DFT results

r2SCAN run on triclinic Al₁₂NiCo in P1̄, triclinic, +1.2% uniaxial strain along [001] finished: a-axis lattice constant = 5.316 Å, lattice parameter b = 5.465 Å, cell length c = 8.218 Å, ρ = 3.471 g/cc, average distance from each atom to its closest neighbor = 2.527 Å, shortest Al–neighbor distance in the first coordination shell = 2.446 Å
SevenNet-l3i5+D3(BJ) (machine-learned potential) run on tetragonal NbAlSr₂O₆ in P4/mmm, tetragonal, +1% uniaxial strain along [001] finished: atomic volume = 12.3 A^3/atom
PBEsol run on Au2HgGeS4 in I-42m finished: lowest optical-branch frequency at the BZ center (negative for an imaginary mode) = -26.38 cm^-1
HSE06 run on tetragonal CoCaGe in P4/nmm, tetragonal finished: formation energy = -0.27 eV per atom
r2SCAN run on trigonal CrWSi₄C₆ in P3m1, trigonal finished: net magnetization = 0.17 μB per atom
HSE06 run on orthorhombic Ni₅Zn in Cmmm, orthorhombic, -1.5% uniaxial strain along [100] (remark: doubtful: the cells may be in different spin or electronic states, so their differences needn't come from the stated change) finished: density of states N(E) averaged over approximately EF ± 0.2 eV = 0.329 states/eV per atom, spin polarisation near the Fermi level = -42.13 %, largest atomic spin magnetic moment = 0.834 Bohr magnetons
HSE06 run on orthorhombic Fe₅Mn₄Si₃ in Imm2, orthorhombic finished: formation energy = -0.06 eV per atom
TPSSh run on Hf4ZrS6Se4 in P3m1, at 0.5 GPa finished: calculated direct band gap = 1.889 eV
LDA run on Mn3CoPtNi in P4mm (remark: doubtful: it includes the strain energy of another functional's geometry) finished: formation energy = 0.11 eV per atom
HSE06 run on tetragonal TiSr₂O₃F₂ in P4/nmm, tetragonal finished: calculated electronic band gap = 3.94 eV [lab value: band gap 3.36 eV (powder, 295 K, diffuse reflectance)]
PBEsol+DMFT run on monoclinic TiY₃Ca₂O₈ in Cm, monoclinic, on the lattice of Ca2Y3LuO8 finished: highest long-lived on-site d-electron moment in the paramagnetic (PM) phase = 0.896 Bohr magnetons, largest equal-time local magnetic moment of any d shell = 1.332 Bohr magnetons
PBEsol+DMFT run on tetragonal Co₂CrGe in P4/mmm, tetragonal, -1.6% biaxial strain in the (110) plane finished: highest long-lived on-site d-electron moment in the paramagnetic (PM) phase = 2.883 Bohr magnetons, largest equal-time local magnetic moment of any d shell = 3.271 Bohr magnetons
r2SCAN run on tetragonal AuNb in P4/mmm, tetragonal finished: formation energy = -0.14 eV per atom
GFN1-xTB (tight binding) run on orthorhombic Ag₂CuLiCl₄ in Pmm2, orthorhombic finished: atomic volume = 22.9 A^3/atom
PBE run on orthorhombic CoRbCsAs₂ in Cmcm, orthorhombic finished: largest atomic spin magnetic moment = 1.110 Bohr magnetons
r2SCAN+rVV10 run on rhombohedral Zn₂Cd₃STe₄ in R3m, rhombohedral finished: atomic volume = 30.1 A^3/atom